InAl2NAs2 [I-4m2], neutral N vacancy defect, 30-atom cell
functional: r2SCAN
remark: doubtful: the moment doesn't fit the electron count, so bands are partly filled on this k-mesh
net spin moment of the cell: 0.630 μB
largest spin moment on one atom: 0.028 μB

Mg3In2Ge3N8 [P-4], Sb substituting for Ge (site 2 of 2), 1 in 6
functional: r2SCAN
lattice constant a: 4.782 Å
lattice constant c: 9.142 Å
mean distance from the doped site to its 4 nearest neighbours: 2.073 Å
change in volume per atom: 2.990 %

ScIn2GaN4 [C2/m], (010) surface, 6.4 Å film
functional: r2SCAN
surface energy: 1.9 J/m²

(110)-oriented Nb2VAu surface [P4/mmm], 11.4 Å film
functional: HSE06
theoretical band gap: 0.0 eV

ordered Al0.5In0.5N [P4/mmm]
functional: vdW-DF3-opt2
bulk modulus: 203 GPa

Co2PtTe4 [Fd-3m]
functional: HSE06
density of states within about 0.4 eV of the Fermi level: 0.305 states/eV per atom

Ti4MoCo3 [P4/mmm], (110) surface, 8.5 Å film
functional: PBEsol
work function: 4.3 eV

ordered W0.5Mo0.5S0.5Te1.25Se0.25 [Cm]
functional: vdW-DF-C09
remark: doubtful: it includes the strain energy of another functional's geometry
formation energy: -0.4 eV per atom

ordered AlP0.5As0.5 [R3m], neutral antisite As on the P sublattice (site 4 of 4), 48-atom cell, from the pure elements
functional: LDA
remark: doubtful: it includes the strain energy of another functional's geometry
formation energy: 0.2 eV

UB12 [Fm-3m]
functional: PBEsol
volume: 8 Å³ per atom
experimental value: volume = 8.01 Å³/atom (diffraction)

Pt7ZnSi2 [I4/mmm], neutral Si interstitial, 30-atom cell, from the pure elements
functional: MS-PBEl
remark: doubtful: it includes the strain energy of another functional's geometry
formation energy: 0.2 eV

ordered Mg0.5Hg0.5I [R-3m]
functional: HSE06
theoretical smallest direct gap: 3.870 eV